Calculated properties

crystal; symmetry; case; theory; result; measured
antiperovskite Sr₃GeO; Pnma, No. 62; uniaxial strain ε = +1.2% along [010]; r2SCAN meta-GGA; "d_max from Sr to its first coordination shell 2.598 angstrom; average transverse strain -0.249 %"; -
hexagonal yttrium disilicide; -; uniaxial strain ε = +2% along [0001]; DFT (PBEsol); V/N 18.8 Å³ per atom; unstrained YSi2 (P6/mmm): volume = 17.53 Å³/atom (diffraction)
Na2MnSnO4; P2/m; spins alternating (001) planes; r2SCAN meta-GGA; "maximum local spin moment 4.514 μ_B; energy difference ΔE with respect to the ferromagnetically initialised state -2.21 meV per Mn atom"; -
MgZn4S4Te; Imm2; -; r2SCAN meta-GGA; calculated energy gap 1.38 eV; -
CuPdAgIn; Pmm2; -; SevenNet-0 (machine-learned potential); bulk modulus B_0 107 GPa; -
cubic PbCoMn₂; F-43m, No. 216; at the lattice parameters of Mn₂CoGe; r2SCAN meta-GGA; "average nearest-neighbor distance 2.578 angstrom; average nearest-neighbor distance at the 8-coordinate Pb site 2.578 angstrom"; -
orthorhombic Ta₃Hf₃Si₄; Amm2, No. 38; uniaxial ε_[100] = +2%, ε_⊥ = 0; r2SCAN meta-GGA; "average nearest-neighbor distance 2.562 angstrom; shortest center-to-vertex distance in the Ta coordination polyhedron 2.634 angstrom; d_max from Ta to its first coordination shell 2.756 angstrom"; -
hexagonal AlCoU; P-62m, No. 189; -; DFT (PBEsol); "density of states within about 0.2 eV of the Fermi energy 1.439 states/eV per atom; spin polarization near E_F 48.40 %; maximum local spin moment 0.953 μ_B"; -
MgSn2I6; C2/m; -; DFT-LDA; bulk modulus B_0 23 GPa; -
rhombohedral MoTa₄SSe₉; R3m, No. 160; (0001) biaxial strain, ε = -1.2%; r2SCAN meta-GGA; density of states within about 0.4 eV of the Fermi energy 0.503 states/eV per atom; -
monoclinic Au₂Ba₂Te₂Se; C2/m, No. 12; -; HSE06 hybrid DFT; ΔH_f -1.23 eV per atom; -
MgAg2TiSe4; I-4; -; DFT (PBEsol); lowest q = 0 optical phonon frequency ν_opt (minus sign if imaginary) 22.76 1/cm; -